{"compound": "Sc5N4", "space_group": "#166", "method": "DFT-r2SCAN", "volume [Å³ per atom]": 13}
{"compound": "Mg3BeTe4", "space_group": "#215", "method": "DFT-r2SCAN", "volume [Å³ per atom]": 31}
{"compound": "ordered Hf0.5Zr0.5C", "space_group": "#123", "method": "r2SCAN+rVV10", "volume [Å³ per atom]": 13}
{"compound": "TiPt2Cu", "space_group": "#123", "method": "DFT-r2SCAN", "volume [Å³ per atom]": 14}
{"compound": "Mg6GaSn2", "space_group": "P-62m", "method": "DFT-r2SCAN", "volume [Å³ per atom]": 22}
{"compound": "GdYPt", "space_group": "Pnma", "method": "DFT-r2SCAN", "volume [Å³ per atom]": 25}
{"compound": "RhGa", "space_group": "#221", "system": "NM calculation", "method": "DFT-r2SCAN", "volume [Å³ per atom]": 14}
{"compound": "Sr24Hf5VO36", "space_group": "P-1", "method": "r2SCAN0", "volume [Å³ per atom]": 15}
{"compound": "BaZn2O3", "space_group": "Immm", "method": "r2SCAN+rVV10", "volume [Å³ per atom]": 13}
{"compound": "MoPt2-type VNi2", "measured": "volume = 11.57 Å³/atom (diffraction)", "method": "r2SCAN+rVV10", "volume [Å³ per atom]": 11}
{"compound": "SrAu6", "space_group": "#139", "method": "DFT-r2SCAN", "volume [Å³ per atom]": 20}
{"compound": "Li2WF6", "space_group": "#136", "method": "r2SCAN+U", "volume [Å³ per atom]": 11}
{"compound": "Ag16ZnB15Se32", "space_group": "#82", "method": "r2SCANh", "volume [Å³ per atom]": 19}
{"compound": "Ag2MgSiSe4", "space_group": "#82", "method": "DFT-HSE06", "volume [Å³ per atom]": 25}
{"compound": "KSbTeO6", "space_group": "#74", "method": "DFT-HSE06", "volume [Å³ per atom]": 14}
{"compound": "LaLu7Ta8O32", "space_group": "#5", "method": "r2SCANh", "volume [Å³ per atom]": 12}
{"compound": "Cu6NbO8", "space_group": "#97", "method": "DFT-r2SCAN", "volume [Å³ per atom]": 13}
{"compound": "Pb7NiTi8O24", "space_group": "Pm", "method": "B3LYP", "volume [Å³ per atom]": 14}
{"compound": "Pt2ZnAl", "space_group": "P4/mmm", "method": "DFT-r2SCAN", "volume [Å³ per atom]": 14}
{"compound": "rutile TiO2", "space_group": "P42/mnm", "measured": "volume = 10.39 Å³/atom (300 K, diffraction)", "method": "r2SCAN+U", "volume [Å³ per atom]": 10}
{"compound": "Ba3SrTi4O12", "space_group": "#160", "system": "NM calculation", "method": "r2SCANh", "volume [Å³ per atom]": 13}
{"compound": "BaAgTeF", "space_group": "#129", "method": "r2SCAN+rVV10", "volume [Å³ per atom]": 24}
{"compound": "K2Ca2Si2O7", "space_group": "#194", "method": "r2SCAN+rVV10", "volume [Å³ per atom]": 15}
{"compound": "HoOs2", "space_group": "P63/mmc", "method": "DFT-r2SCAN", "volume [Å³ per atom]": 18}
{"compound": "Ca8In16O31S", "space_group": "#160", "method": "r2SCANh", "volume [Å³ per atom]": 14}
{"compound": "Cs2VSe3", "space_group": "#63", "method": "r2SCAN+rVV10", "volume [Å³ per atom]": 34}
{"compound": "Heusler ScPt2Al", "method": "DFT-r2SCAN", "volume [Å³ per atom]": 16}
{"compound": "Nb2NiP", "space_group": "#11", "method": "DFT-r2SCAN", "volume [Å³ per atom]": 14}
{"compound": "B19′ ZrCu martensite", "method": "r2SCAN+rVV10", "volume [Å³ per atom]": 17}
{"compound": "ordered Mg0.8Zn0.2Se", "space_group": "#4", "method": "DFT-HSE06", "volume [Å³ per atom]": 26}
{"compound": "GeNb2Te4", "space_group": "#14", "method": "r2SCAN+D4", "volume [Å³ per atom]": 27}
{"compound": "Ba5(BO3)3(CN)", "space_group": "#20", "method": "DFT-HSE06", "volume [Å³ per atom]": 16}